Computed values

K$_2$H$_2$Te (space group C2/c, monoclinic) by GGA-PBEsol → volume per atom 26.5 A^3/atom
Ir$_4$AgCu (space group Amm2, orthorhombic) by BLYP → mean density of states in a window of roughly ±0.2 eV centred on E$_F$ 1.218 states/eV per atom
fluorite-type purple plague, +2% (111) biaxial strain by BEEF-vdW → mean density of states in a window of roughly ±0.2 eV centred on E$_F$ 0.316 states/eV per atom, mean magnitude of the group velocity on the Fermi surface 10.51 10⁵ m/s, strain energy 7.053 meV atom⁻¹, avg. in-plane stress (+ = tension) 3.312 GPa
ordered Cd$_{0.25}$Hg$_{0.75}$S$_{0.5}$Te$_{0.5}$ (space group R3m, rhombohedral) by vdW-DF-cx → volume per atom 29.2 A^3/atom
Cs2NiTeO6 (space group P-3m1), at 16 GPa by r²SCAN → volume per atom 14.3 A^3/atom
KCd$_2$Hg$_2$P$_3$ (space group R$\bar{3}$m, rhombohedral) by PET-MAD-S 1.6 (machine-learned potential) → K$_0$ 44 GPa
TiCu$_2$Al (space group P4/mmm, tetragonal) by GGA-PBEsol → mean density of states in a window of roughly ±0.2 eV centred on E$_F$ 0.629 states/eV per atom, mean magnitude of the group velocity on the Fermi surface 4.623 10⁵ m/s, electron spin polarization in an energy window around E$_F$ 2.96 %, maximum spin magnetic moment on a single atom 0.496 μ_B
Zr$_3$S$_2$Se$_2$Te$_2$ (space group P3m1, trigonal), P3m1 ordered phase, 17% dissimilar pairs by HSE06+D3(BJ) (remark: doubtful: it includes the strain energy of another functional's geometry) → ΔE$_f$ -1.45 eV/atom
Hf3NbC2N2 (space group R3m), on the lattice of Ti3NbC2N2 by HSE → mean density of states in a window of roughly ±0.2 eV centred on E$_F$ 0.220 states/eV per atom
FeTe$_3$ (space group P2$_1$/m, monoclinic), constrained to the TiTe$_3$ lattice by MS1 → mean density of states in a window of roughly ±0.2 eV centred on E$_F$ 0.645 states/eV per atom
Fe3PdNi12 (space group P4/mmm), +1.5% shear strain between [001] and [110] by r²SCAN → magnetic moment per atom 1.10 μB per atom
ordered NiMoSi$_{1.5}$Ge$_{0.5}$ (space group P4mm, tetragonal) by GGA-PBEsol → theoretical VBM–CBM gap 0.00 eV
Ru$_6$Cu$_2$IrCo$_6$ (space group Cm, monoclinic) by r²SCAN (remark: not the ground state) → volume per atom 12.6 A^3/atom
Ti$_2$AuAl (space group I4/mmm, tetragonal) by WC → mean density of states in a window of roughly ±0.2 eV centred on E$_F$ 1.284 states/eV per atom, mean magnitude of the group velocity on the Fermi surface 2.992 10⁵ m/s
PdCoSn$_6$ (space group R$\bar{3}$, rhombohedral) by GGA-PBEsol → mean density of states in a window of roughly ±0.2 eV centred on E$_F$ 0.623 states/eV per atom
pyrite platinum pernitride, -1.5% (111) biaxial strain by LDA → volume per atom 8.9 A^3/atom
FePt$_6$Ag (space group P4/mmm, tetragonal) by PBEsol+DMFT → largest screened d-shell local moment in the paramagnetic phase 2.892 μ_B, max. d-shell μ$_{inst}$ 3.040 μ_B
La2ScLuO6 (space group Pm) by r²SCAN (remark: doubtful: it includes the strain energy of another functional's geometry) → ΔE$_f$ -3.75 eV/atom
Nb (space group Fd-3m) by LDA (VWN) → mean density of states in a window of roughly ±0.2 eV centred on E$_F$ 1.046 states/eV per atom
W$_3$Si$_5$C$_8$ (space group P3m1, trigonal) by PET-OMAD-S (machine-learned potential) (remark: without LO-TO splitting) → highest Γ-point phonon frequency 855 cm-1
VSi (space group Fm$\bar{3}$m, cubic) by r²SCAN → volume per atom 14.4 A^3/atom
TiFe$_4$Ir (space group F$\bar{4}$3m, cubic), tetrahedral magnetic structure by GGA-PBEsol → average nearest-neighbour interatomic distance 2.458 angstrom
ZrSn$_3$Se$_8$ (space group P$\bar{3}$m1, trigonal), [11$\bar{2}$0]–[0001] shear strain: +1.12% by SCAN+rVV10 → strain energy 0.120 meV atom⁻¹, shear stress component 0.129 GPa
BePb$_3$S$_4$ (space group R$\bar{3}$m, rhombohedral) by r²SCAN → volume per atom 22.8 A^3/atom
ordered Ge$_{0.2}$Si$_{0.8}$C (space group Cm, monoclinic) by PET-OMat-S (machine-learned potential) → θ$_D$ from the mean sound velocity 1004 K
palmierite-type Ba$_3$Nb$_2$O$_8$ by LDA → electron effective mass m* 0.43 m_0
InBi (space group P4/nmm), +2% uniaxial strain along [110], other dimensions held by MACE-MPA-0 (machine-learned potential) → strain energy 1.585 meV atom⁻¹, stress along the uniaxial loading direction (positive for tension) 0.805 GPa
C2Cl3N (space group Cmc21), at 3 GPa by r2SCANh → theoretical E$_g$ (direct) 5.559 eV
RuGeO$_4$ (space group Cmmm, orthorhombic) by BEEF-vdW (remark: doubtful: the average over energy may be far from the value at the Fermi level itself, and can even change the other way) → mean density of states in a window of roughly ±0.2 eV centred on E$_F$ 0.587 states/eV per atom
VW$_2$ (space group I4/mmm, tetragonal), constrained to the VMn$_2$ lattice by OFR2 → mean density of states in a window of roughly ±0.2 eV centred on E$_F$ 0.394 states/eV per atom, mean magnitude of the group velocity on the Fermi surface 9.321 10⁵ m/s
lithium niobite (LiNbO$_2$) (space group P6$_3$/mmc, hexagonal), uniaxial strain ∥ [11$\bar{2}$0]: -2.4% by SevenNet-0 (machine-learned potential) → volume per atom 9.8 A^3/atom [observed: unstrained LiNbO2 (P63/mmc): volume 9.66 Å³/atom (diffraction)]
Ti$_2$SiMoC$_4$ (space group P3m1, trigonal) by GGA-PBEsol → lowest zone-centre optic mode frequency (negative when imaginary) 70.60 cm-1